First-principles data

DFT-r2SCAN run on delta-NV finished: cell volume per atom = 9 Å³/atom; vs experiment: volume = 8.79 Å³/atom (diffraction)
LAK run on In4AlP2As3 (space group C2) finished: calculated E_gap = 1.4 eV
DFT-PBEsol run on BiO3Sc (space group R3c), at 5 GPa finished: cell volume per atom = 13 Å³/atom; vs experiment: BiO3Sc (C2) at ambient pressure: volume = 13.73 Å³/atom (diffraction)
DFT (LDA) run on ordered Ge0.25Si0.75O2 (space group C2) finished: calculated minimum direct band gap = 4.656 eV
SCAN run on Sr3VMnO8 (space group R3m) (remark: doubtful: it includes the strain energy of another functional's geometry) finished: formation energy per atom = -2.9 eV/atom
DFT-PBEsol run on Ni3Sn4 (space group C2/m), uniaxial strain ε = -1% along [001] finished: lattice parameter a = 12.14 Å, lattice parameter b = 4.049 Å, c-axis length = 5.136 Å, calculated density = 8.868 g/cm3, mean NN distance = 2.564 Å, min. Ni–1NN distance = 2.514 Å; vs experiment: Ni3Sn4 (C2/m): a = 12.214, b = 4.06, c = 5.219 Å (diffraction, on the paper's own axes); unstrained Ni3Sn4 (C2/m): density = 8.65 g/cm³ (298 K)
DFT (LDA) run on GeNbSiZr (space group Pmm2) finished: N(E) within ~0.2 eV of EF = 0.487 states/eV per atom
DFT-PBE run on rhombohedral Sb (space group R-3m), -1.5% biaxial strain in the (10-10) plane (remark: doubtful: the k-mesh, or the interpolation on it, may be too coarse) finished: N(E) within ~0.2 eV of EF = 0.087 states/eV per atom
PET-OMAD-S (machine-learned potential) run on Ga2Al2GeO8 (space group C2/m), at 6 GPa finished: cell volume per atom = 10 Å³/atom
DFT-PBE run on 4H-ZnS (space group P63mc) (remark: without LO-TO splitting) finished: ω_max(Γ) = 327 cm^-1; vs experiment: ZnS (F-43m): highest zone-centre phonon = 277 cm⁻¹ (Raman scattering at room temperature)
PET-OMat-S (machine-learned potential) run on ordered Zr0.5Ti0.5Si (space group P2_1/m), +1% isotropic strain within the (100) plane finished: cell volume per atom = 17 Å³/atom
DFT-PBE run on H4K4NiPt (space group P4/mmm) (remark: without LO-TO splitting) finished: ω_max(Γ) = 2006 cm^-1
DFT-PBEsol run on wurtzite InN (space group P6_3mc), +2.4% isotropic strain within the (0001) plane finished: total energy per atom referenced to zero strain = 12.89 meV per atom, average in-plane stress (tensile positive) = 5.592 GPa
PBE+D3 run on ordered ZnSe0.5Te0.5 (space group P3m1), -1.5% isotropic strain within the (11-20) plane finished: cell volume per atom = 26 Å³/atom
GFN1-xTB (tight binding) run on Ti2N (space group P-3m1) (remark: without LO-TO splitting) finished: ω_max(Γ) = 364 cm^-1
DFT-PBEsol run on CoFe (space group R-3m), starting prototype: CuPt finished: magnetic moment = 2.1 μB/atom; vs experiment: CoFe (phase not stated): saturation moment per atom = 2.4 μB (293 K)
DFT-PBE run on O6SnSr2Ti (space group I4/m), using the Sr2ZrSnO6 cell parameters finished: mean NN distance = 2.170 Å, ⟨d⟩ from the Ti site to its 6 NNs = 2.022 Å
DFT-HSE06 run on AlBiS3 (space group R3c) finished: calculated E_gap = 2.1 eV
bond-order (force field) run on ordered CdSe0.5Te0.5 (space group C2) finished: energy relative to the C222 ordering = 3.600 meV per atom
DFT-r2SCAN run on ordered Sn0.4Si0.6 (space group Imm2), [100]–[001] shear strain: +1.5% finished: calculated E_gap = 0.0 eV
MACE-MPA-0 (machine-learned potential) run on GaAl2P3 (space group Cmc21), Cmc21 order with 56% unlike pairs finished: cell volume per atom = 21 Å³/atom
DFT-PBE run on K2CuBiBr6 (space group Fm-3m), on the lattice of K2CuBiI6 finished: calculated E_gap = 0.7 eV
MACE-MPA-0 (machine-learned potential) run on Cr2Mo5N8W (space group Cm) (remark: doubtful) finished: formation energy per atom = -0.4 eV/atom
MACE-MPA-0 (machine-learned potential) run on PbMgSeTe (space group R3m) (remark: without LO-TO splitting) finished: ω_max(Γ) = 190 cm^-1
PBE0@PBE run on CdMgTe6Zn4 (space group C2) finished: calculated minimum direct band gap = 2.837 eV
AM05 run on hexagonal Laves phase Fe2Ti, -4.5% isotropic strain within the (0001) plane finished: magnetic moment = 0.3 μB/atom
SevenNet-0 (machine-learned potential) run on CoLi2Mn3O8 (space group R3m), -0.5% isotropic strain within the (0001) plane finished: cell volume per atom = 10 Å³/atom
EAM (force field) run on MoTa6 (space group C2/m), +3% [010] uniaxial strain, lateral dimensions fixed finished: total energy per atom referenced to zero strain = 12.99 meV per atom, uniaxial stress σ (positive in tension) = 7.740 GPa
MACE-MPA-0 (machine-learned potential) run on In3Na (space group Pm-3m) finished: bulk modulus B0 = 26 GPa
DFT-PBEsol run on Ag3In2Ni3 (space group R3m), at 3 GPa finished: N(E) within ~0.2 eV of EF = 0.586 states/eV per atom
DFT-r2SCAN run on In2CoF4 (space group I4/mmm) finished: formation energy per atom = -1.9 eV/atom
r2SCANh run on CdSSeZn (space group Pmm2), uniaxial strain ε = -1.6% along [001] finished: calculated E_gap = 2.0 eV; vs experiment: Cd0.5Zn0.5S0.5Se0.5 (wurtzite, P63mc): band gap = 2.45 eV (film, 300 K, optical transmission)